[rVV10] rock-salt PbSe in Fm-3m: calculated bandgap = 0.37 eV [experimental value: band gap = 0.27 eV (approximate)]
[RPBE] hexagonal ReB2 in P63/mmc: lattice constant a = 2.924 angstrom, unit-cell parameter c = 7.520 angstrom [experimental value: a = 2.899 Å (hexagonal ReB2, synchrotron powder XRD)]
[DFT-r2SCAN] gillespite I (BaFeSi₄O₁₀): B0 = 90 GPa [experimental value: bulk modulus = 62 GPa (gillespite I (tetragonal), single crystal, isothermal, static compression)]
[MS2] Ni₃S₄ in Fd-3m: formation enthalpy = -0.41 eV/atom [experimental value: formation enthalpy = -301.2 kJ/mol (298 K)]
[BLYP] 3C-SiC in F-43m: static k value = 10.2 [experimental value: static permittivity = 9.7 (3C, 298 K)]
[DFT-HSE06] FeGe(OH)₆ in P1: calculated bandgap = 3.37 eV
[RPBE] half-Heusler MnPtSn in F-43m: volume = 20.6 Å^3/atom [experimental value: volume = 20.48 Å³/atom (diffraction)]
[OFR2] TlBiTe₂ in R-3m: lattice constant a = 4.503 angstrom, unit-cell parameter c = 23.357 angstrom [experimental value: a = 4.527 Å (X-ray diffraction)]
[revPBE+D3] pyrochlore Y₂Ti₂O₇ in Fd-3m (remark: the highest of several): wavenumber of the LO mode at the zone centre = 716 cm^-1
[r²SCAN, corrected for spin-orbit coupling] PtHg in P4/mmm: formation enthalpy = -0.01 eV/atom
[revTPSS] marcasite FeTe₂: volume = 20.5 Å^3/atom [experimental value: volume = 21.44 Å³/atom (diffraction)]
[DFT-HSE06] Li₂EuGeS₄ in I-42m: local spin moment on Eu = 6.92 Bohr magnetons
[HSEsol] chalcopyrite ZnSiP₂ in I-42d: B0 = 98 GPa [experimental value: bulk modulus = 97.5 GPa (powder)]
[optB88-vdW] ZnCo₂O₄ in Fd-3m: calculated Eg^dir = 0.89 eV [experimental value: ZnCo2O4 (Fd-3m): optical gap = 2.26 eV (film, optical transmission)]
[DFT (LDA)] orthorhombic SiSe₂: calculated bandgap = 1.36 eV [experimental value: SiSe2 (phase not stated): band gap = 2.4 eV]
[r²SCAN+rVV10] c-ZrO₂: formation enthalpy = -3.76 eV/atom [experimental value: ZrO2 (baddeleyite, P21/c): formation enthalpy = -258.2 kcal/mol]
[revPBE+D3] Rb in Im-3m: lattice constant a = 5.642 angstrom [experimental value: a = 5.59 Å (12 K)]
[PBEsol-1/2] RbPb₂Cl₅ in P2₁/c, after r2SCAN+rVV10 structural relaxation: calculated Eg^dir = 5.36 eV [experimental value: band gap = 4.83 eV (monoclinic)]
[DFT-PBEsol] columbite MgNb₂O₆: volume = 11.3 Å^3/atom [experimental value: volume = 11.31 Å³/atom (diffraction)]
[DFT-PBEsol] Hg₃AsS₄Br in P6₃mc: formation enthalpy = -0.23 eV/atom
[r²SCAN0] BaMnF4 in Cmc21: calculated bandgap = 6.45 eV
[PBE+D3] langasite-type Ca₃Ga₃TaSi₂O₁₄ (remark: of the electrons alone, at long wavelengths): refractive index (RI) = 1.87, birefringence magnitude = 0.0815
[r²SCANh] CoS₂ in Pa-3: formation enthalpy = -0.47 eV/atom [experimental value: formation enthalpy = -153.2 kJ/mol (298 K)]
[HSEsol] cubic perovskite BaZrO₃: static k value = 51.3 [experimental value: static permittivity = 43 (ceramic, at 1 MHz)]